DFT results

Within hybrid DFT (HSE06), tetragonal ordered CaIn0.8Al0.2 (P4/mmm) is found to have a calculated VBM–CBM gap of 0.00 eV.
Ru2NiSn3 (Cmmm) (on the lattice of Fe2NiSn3) was studied in hybrid DFT (HSE06), where its calculated VBM–CBM gap equals 0.00 eV.
Within DFT (PBEsol), orthorhombic TiPt3Al5 (Imm2) (+1% [100] uniaxial strain) is found to have a calculated VBM–CBM gap of 0.00 eV.
trigonal HfSn2PtS8 (P3m1) was studied in GW (G0W0 from HSE06), where its calculated VBM–CBM gap equals 1.71 eV.
In the lab, unstrained Ni3Sn4 (C2/m) shows a band gap of 0 eV (metallic, no gap). Within hybrid DFT (HSE06), monoclinic Ni3Sn4 (C2/m) (under uniaxial strain of -3.6% in the [100] direction, other dimensions fixed) is found to have a calculated VBM–CBM gap of 0.00 eV.
Within hybrid DFT (HSE06), ZrTi2MoZn2 (Cmmm) (+3% uniaxial strain along [001]) is found to have a calculated VBM–CBM gap of 0.00 eV.
In experiments on CsMgCl3 (P63/mmc), the band gap is 8.5 eV. hexagonal CsMgCl3 (P63/mmc) was studied in DFT-LDA, where its calculated VBM–CBM gap equals 4.97 eV.
Within WC, monoclinic SrScAgTe3 (C2/m) is found to have a calculated VBM–CBM gap of 0.22 eV.